{"compound": "AgSbS2", "space_group": "Cmc2_1", "method": "r²SCAN+rVV10", "ΔEf [eV per atom]": -0.21, "experiment": "AgSbS2 (phase not stated): formation enthalpy = -103 kJ/mol, or -0.267 eV/atom (298 K, EMF)"}
{"compound": "2M-WS2", "method": "r²SCAN+rVV10", "ΔEf [eV per atom]": -0.74, "experiment": "WS2 (P63/mmc): formation enthalpy = -259.4 kJ/mol (thermochemical tables)"}